Computed values

We ran vdW-DF3-opt1 on CsCaLaCl6 (No. 149) (remark: doubtful) and found that its electron effective mass m* is 5.13 m_0.

When LaSc2H3At6 (No. 8) (cell parameters taken from LaSc2F3At6) is calculated with HSE06+D3(BJ), the calculated lowest direct bandgap is 2.860 eV.

When Hf4Cr (I4/m) is calculated with r²SCAN (remark: without LO-TO splitting), the highest Γ-point phonon frequency is 227 cm⁻¹.

When BP (P63/mmc) is calculated with rSCAN, the density of states within about 0.2 eV of the Fermi energy is 0.256 states/eV per atom and the ⟨vF⟩ is 11.35 10⁵ m/s.

We ran GGA-PBEsol on gamma-TaNO (-1.5% uniaxial strain parallel to [001]) (remark: without LO-TO splitting) and found that its highest Γ-point phonon frequency is 951 cm⁻¹. As measured, unstrained TaNO (P21/c) has a highest zone-centre phonon of 835 cm⁻¹ (powder, Raman at ambient conditions).

When HfSc3Co2 (No. 42) is calculated with PBEsol+DMFT, the maximum dynamically screened moment of a d shell in the paramagnetic state is 0.079 μB, the largest instantaneous d-electron local moment is 1.412 μB and the m*/m_band is 1.051.

When herzenbergite (SnS) is calculated with GGA-PBEsol (remark: doubtful: it relaxed to a cell whose proportions differ from the given one's by over 8%), the frequency of the lowest Γ-point optical mode (negative values denote imaginary frequencies) is 38.29 cm⁻¹, the κl,avg (300 K) is 2.087 W/(m K) and the direction-averaged lattice contribution to the thermal conductivity at 300 K with every element isotopically pure is 2.123 W/(m K). Experiment gives it a thermal conductivity of 1.918 W/(m K) (polycrystal, 99% dense, 323 K, total conductivity from thermal diffusivity).

When Ti4CoAg (No. 123) is calculated with WC (remark: doubtful: it includes the strain energy of another functional's geometry), the heat of formation is -0.19 eV per atom.

When Mo4AlPt3 (No. 38) is calculated with GGA-PBEsol, the Debye characteristic temperature from elastic data is 371.6 K.

When PbSi4C5 (No. 44) is calculated with GGA-PBEsol (remark: doubtful), the electron effective mass m* is 0.30 m_0.

When LaMgZn2Al2 (No. 164) is calculated with MS2, the density of states within about 0.2 eV of the Fermi energy is 0.449 states/eV per atom.

When MgZn5CdS7 (No. 8) is calculated with r2SCAN+rVV10, the electron effective mass m* is 0.20 m_0.

We ran GGA-PBEsol on CaWO4 (P2/c) and found that its incompressibility is 87 GPa. When CaWO4 (I41/a) is measured, the bulk modulus is 78 GPa.

We ran PET-OMAD-S (machine-learned potential) on Ca7Be (P-6m2) (remark: doubtful: the cell and its end members may not have kept one structure) and found that its alloy formation energy referenced to the P63/mmc phases of beryllium and calcium is 247.2 meV/atom.

When Y2GeBrCl (No. 12) is calculated with rVV10, the G_Hill is 16.42 GPa, the VRH-averaged elastic modulus E is 41.78 GPa, the highest Γ-point phonon frequency of the simulation cell is 223.6 cm⁻¹, the energy of mixing ΔE_mix (reference states: Y2GeCl2 and Y2GeBr2, both in space group P-3m1) is 1.219 meV/atom and the Poisson's ratio (Voigt–Reuss–Hill average) is 0.273.

When PbHgTe2 (Pmn21) (at 1 GPa) is calculated with PET-OMat-S (machine-learned potential), the frequency of the lowest Γ-point optical mode (negative values denote imaginary frequencies) is 20.78 cm⁻¹.

When CsRb3Fe2O4 (Amm2) is calculated with SevenNet-l3i5 (machine-learned potential) (remark: without LO-TO splitting), the highest Γ-point phonon frequency is 614 cm⁻¹.

We ran SevenNet-0 (machine-learned potential) on Cu5Ge (No. 155) (remark: without LO-TO splitting) and found that its highest Γ-point phonon frequency is 223 cm⁻¹.

When SrCu (R-3m) (-1% uniaxial strain along [0001]) is calculated with GGA-PBEsol, the density of states within about 0.2 eV of the Fermi energy is 0.561 states/eV per atom, the ⟨vF⟩ is 4.759 10⁵ m/s, the ΔE vs. the undeformed cell is 0.329 meV/atom and the uniaxial tensile stress (negative in compression) is -0.328 GPa.

When HfTiSe4 (No. 12) is calculated with r2SCAN+rVV10, the volumetric mass density is 6.333 g/cm³, the ⟨dNN⟩ is 2.587 Å, the cell parameter a is 13.80 Å, the length of lattice vector b is 3.658 Å, the c is 6.332 Å and the angle β between the conventional lattice vectors a and c is 117.2 °.

We ran optB88-vdW on L10 TaIr and found that its incompressibility is 280 GPa.

We ran PET-OMat-S (machine-learned potential) on MgCd3S2Se2 (No. 160) and found that its frequency of the lowest Γ-point optical mode (negative values denote imaginary frequencies) is 41.34 cm⁻¹.

When Ti2VNi (P4/mmm) is calculated with r²SCAN, the heat of formation is -0.19 eV per atom.

When YBiO3 (No. 161) is calculated with GGA-PBEsol, the average electronic part of the relative permittivity is 5.630, the mean long-wavelength refractive index is 2.373 and the double refraction (ne − no) is -0.048.